Calculated properties

Co₃Te₄ (Fd3̄m, cubic) by r2SCAN meta-GGA -> atomic volume 21.9 Å³ per atom
bismuth arsenide (Pnma, orthorhombic) by r2SCAN+rVV10 -> atomic volume 27.4 Å³ per atom
FeCoNiGa (F4̄3m, cubic) by r2SCAN meta-GGA -> atomic volume 11.7 Å³ per atom
K₂BaMo₂O₈ (R3m, rhombohedral) by r2SCAN+rVV10 -> atomic volume 16.5 Å³ per atom
Mg₂SnTa₂O₉ (Cc, monoclinic) by HSE06 hybrid DFT -> atomic volume 11.4 Å³ per atom
CuAsTe (Pnma) by r2SCAN meta-GGA -> atomic volume 24.7 Å³ per atom
Ge₄SiTe₅ (R3m, rhombohedral) by r2SCAN+rVV10 -> atomic volume 27.0 Å³ per atom
Ti4WO11 (C2/m) by HSE06 hybrid DFT -> atomic volume 12.6 Å³ per atom
AgBiTeSe (R3m, rhombohedral) by DFT (PBEsol) -> atomic volume 25.9 Å³ per atom
MgSnAsP (I2₁2₁2₁, orthorhombic) by r2SCAN+rVV10 -> atomic volume 26.0 Å³ per atom
Ta₂NbB₂ (P4/mbm, tetragonal) by r2SCAN meta-GGA -> atomic volume 12.6 Å³ per atom
aluminium orthovanadate (P2/c, monoclinic) by r2SCAN+U -> atomic volume 14.9 Å³ per atom
BeSiS₃ (P4₂/mnm, tetragonal) by r2SCAN+rVV10 -> atomic volume 18.6 Å³ per atom
Y2InTe4 (R-3m) by vdW-DF3-opt2 -> atomic volume 33.1 Å³ per atom
BiZn(OH)Te₂·5H₂O (Cm, monoclinic) by optB86b-vdW -> atomic volume 13.4 Å³ per atom
cubic Hf3N4 (I-43d) by r2SCAN meta-GGA -> atomic volume 10.8 Å³ per atom [expt.: volume = 10.75 Å³/atom (diffraction)]